When unstrained NiZr2 (I4/mcm) is measured, the volume is 18.32 Å³/atom (diffraction). At the r2SCAN level, CuAl2-type NiZr<sub>2</sub> (ε<sub>biax</sub> = +3% in the (001) plane) shows an atomic volume of 18.8 Å3/atom.

According to PBEsol, C<sub>2</sub>GeMn<sub>6</sub>Sn (P4/mmm) (ε<sub>biax</sub> = -1.5% in the (001) plane) has a strain perpendicular to the (001) plane of 0.786 %.